DFT results

We ran DFT-PBEsol on W3TeO12 in R-3 and found that its formation energy is -1.88 eV per atom. We ran SG4 on Cd2 Mg1 S1 Te2 in P3m1, No. 156 (remark: doubtful: it includes the strain energy of another functional's geometry) and found that its formation energy is -0.50 eV per atom. When Ag1 Gd1 In1 in P6̄2m, No. 189 is calculated with PET-OMat-S (machine-learned potential), the formation energy is -0.43 eV per atom. We ran DFT-PBEsol on Mo1 Ni4 Si6 W1 in Pm, No. 6 and found that its formation energy is -0.52 eV per atom. When copper(II) stannate in R3̄, No. 148 is calculated with DFT (LDA) (remark: doubtful: it includes the strain energy of another functional's geometry), the formation energy is -1.34 eV per atom. When lithium aluminum selenide in I4̄2d, No. 122 is calculated with DFT-PBEsol, the formation energy is -1.06 eV per atom. We ran SevenNet-0 (machine-learned potential) on RbSmSe2 in R-3m and found that its formation energy is -1.75 eV per atom. We ran DFT-HSE06 on tetragonal strontium hafnate in I4/mcm, No. 140 and found that its formation energy is -3.55 eV per atom. In experiments on SrHfO3 (Pnma), the formation enthalpy is -1784 kJ/mol (298 K, Kubaschewski's thermochemical tables). When strontium tellurate in Pbcn, No. 60 is calculated with DFT-r2SCAN, the formation energy is -1.96 eV per atom. We ran DFT-HSE06 on Cs2CdGeS3O in P1 and found that its formation energy is -1.09 eV per atom. When TaMn2Cr3 in Amm2 is calculated with PET-OMat-S (machine-learned potential), the formation energy is 0.00 eV per atom. We ran rSCAN on Bi1 In1 La1 Se4 Tl1 in P2/m, No. 10 (remark: doubtful: it includes the strain energy of another functional's geometry) and found that its formation energy is -1.02 eV per atom. We ran DFT-HSE06 on Mg1 S1 Te3 Zn3 in Amm2, No. 38 and found that its formation energy is -0.71 eV per atom. When Cd3 Pb1 Se4 in I4̄2m, No. 121 is calculated with DFT (LDA) (remark: doubtful: it includes the strain energy of another functional's geometry), the formation energy is -0.42 eV per atom. We ran DFT-PBEsol on Ca1 Sb1 in R3m, No. 160 and found that its formation energy is -0.84 eV per atom. When Bi3 La3 Sb1 Y1 in Amm2, No. 38 is calculated with DFT-HSE06 (remark: doubtful: it includes the strain energy of another functional's geometry), the formation energy is -1.32 eV per atom. We ran BLYP on β-PtO2 in Pnnm (remark: doubtful: it includes the strain energy of another functional's geometry) and found that its formation energy is -0.56 eV per atom. Experimentally, PtO2 (phase not stated) has a formation enthalpy of -134 kJ/mol (298 K). We ran PET-OMat-S (machine-learned potential) on As1 Ba2 La2 Sb1 in Cmcm, No. 63 and found that its formation energy is -0.88 eV per atom. When Nb4 Ta5 in Fmmm, No. 69 is calculated with optB88-vdW (remark: doubtful: it includes the strain energy of another functional's geometry), the formation energy is 0.00 eV per atom. We ran DFT-HSE06 on Cl1 K1 O1 Rb2 in Cmcm, No. 63 and found that its formation energy is -1.37 eV per atom. We ran r²SCAN-L on K3 S4 W1 in I4̄3m, No. 217 (remark: doubtful: it includes the strain energy of another functional's geometry) and found that its formation energy is -1.11 eV per atom. When Ge2 Pt5 in C2/c, No. 15 is calculated with DFT-PBEsol, the formation energy is -0.35 eV per atom. When Mo3 Ta4 in P6/mmm, No. 191 is calculated with OFR2, the formation energy is 0.00 eV per atom. When Ge3 Ni1 Pt4 Sr2 in P4̄m2, No. 115 is calculated with optB86b-vdW, the formation energy is -0.71 eV per atom.